Computed values

CuPt-ordered In$_{0.5}$Ga$_{0.5}$As (R3m, No. 160) by PET-MAD-S 1.6 (machine-learned potential) → volume 25.7 Å³ per atom
tetragonal Mo$_{5}$Al$_{3}$ (I4/mcm, No. 140), under 4 GPa pressure by DFT-r2SCAN → volume 15.0 Å³ per atom
rhombohedral Pd$_{3}$GeSe$_{5}$ (R3, No. 146) by DFT-r2SCAN → volume 20.2 Å³ per atom
rhombohedral indium(II) selenide, (10-10) biaxial strain, ε = +1.2% by rev-vdW-DF2 → volume 30.4 Å³ per atom
orthorhombic CaAuIn (Pnma, No. 62), under 4 GPa pressure by PET-OMAD-S (machine-learned potential) → volume 21.9 Å³ per atom [experiment: CaAuIn (Pnma) at ambient pressure: volume 23.72 Å³/atom (diffraction)]
trigonal SnSi$_{5}$CGe$_{5}$ (P3m1, No. 156) by DFT-PBEsol → volume 20.4 Å³ per atom
rutile GeO2 (P42/mnm) by DFT-PBEsol → volume 9.4 Å³ per atom [experiment: volume 9.26 Å³/atom (diffraction)]
delta-Pd$_{2}$Al$_{3}$ by TM → volume 15.8 Å³ per atom
orthorhombic Fe$_{4}$Pt$_{3}$Mn (Pmmm, No. 47) by DFT-HSE06 (remark: doubtful: the cell isn't fully relaxed) → volume 14.3 Å³ per atom
monoclinic Cd$_{2}$Sn$_{2}$AsSb$_{3}$ (C2, No. 5) by DFT-r2SCAN → volume 33.2 Å³ per atom
tetragonal Ag$_{2}$SrSnSe$_{4}$ (I-42m, No. 121) by DFT-r2SCAN → volume 27.1 Å³ per atom
tetragonal Li$_{2}$MnSiSe$_{4}$ (I-42m, No. 121), (001) biaxial strain, ε = +2.25% by PET-OMat-S (machine-learned potential) → volume 24.0 Å³ per atom
monoclinic CaSc$_{2}$SiO$_{6}$ (Cc, No. 9) by DFT-PBEsol → volume 12.4 Å³ per atom
tetragonal GaIn$_{4}$As$_{2}$Sb$_{3}$ (I-4m2, No. 119), +1% axial strain in the [100] direction by DFT-r2SCAN → volume 31.3 Å³ per atom
rhombohedral TiNb$_{3}$Co$_{7}$Cu (R3m, No. 160), -3% axial strain in the [11-20] direction by MACE-MPA-0 (machine-learned potential) → volume 12.7 Å³ per atom
tetragonal Sr$_{2}$ZrTaO$_{6}$ (I4/m, No. 87) by SevenNet-0 (machine-learned potential) → volume 13.9 Å³ per atom
monoclinic HfWO$_{5}$ (C2/m, No. 12), Cm ordering, 71% unlike pairs by DFT-r2SCAN → volume 14.1 Å³ per atom
cubic NaSrHfNbO$_{6}$ (F-43m, No. 216) by SOGGA11 → volume 13.4 Å³ per atom
Pb4S2SeTe (R3m) by DFT-r2SCAN → volume 29.2 Å³ per atom
orthorhombic Pb$_{2}$Sn$_{2}$SeS$_{3}$ (Cmmm, No. 65) by N12 → volume 25.8 Å³ per atom
tetragonal Nb$_{5}$MoCu$_{4}$ (P4/mmm, No. 123) by SevenNet-l3i5 (machine-learned potential) → volume 15.7 Å³ per atom
InAlPAs (P3m1) by DFT-PBEsol → volume 24.1 Å³ per atom
monoclinic ZrTaCoNi$_{3}$ (Cm, No. 8), Cm ordering, 33% unlike pairs by DFT-PBEsol → volume 12.9 Å³ per atom
orthorhombic YCoIr$_{4}$ (Cmmm, No. 65) by DFT-r2SCAN → volume 16.4 Å³ per atom
Ni2B (I4/mcm), +0.5% uniaxial strain along [001] by DFT-r2SCAN → volume 8.6 Å³ per atom [experiment: unstrained Ni2B (I4/mcm): volume 8.82 Å³/atom (diffraction)]
Mo2AlN (P63/mmc) by DFT-r2SCAN → volume 12.7 Å³ per atom
tetragonal IrCoIn$_{2}$ (P4/mmm, No. 123) by MACE-MPA-0 (machine-learned potential) → volume 16.2 Å³ per atom
tetragonal Y$_{4}$Ir$_{3}$Au (P4/mmm, No. 123), under 1.5 GPa pressure by PET-OMat-S (machine-learned potential) → volume 20.7 Å³ per atom
La2CoAg (P21/m), -0.75% uniaxial strain along [010] by DFT-r2SCAN → volume 25.3 Å³ per atom
Cd3HgSe4 (Amm2) by DFT-PBEsol → volume 28.4 Å³ per atom
orthorhombic Ru$_{2}$CoNi$_{4}$ (Imm2, No. 44) by DFT-PBEsol → volume 11.3 Å³ per atom
hexagonal K$_{2}$Au (P6/mmm, No. 191) by rMS-RPBEl → volume 38.1 Å³ per atom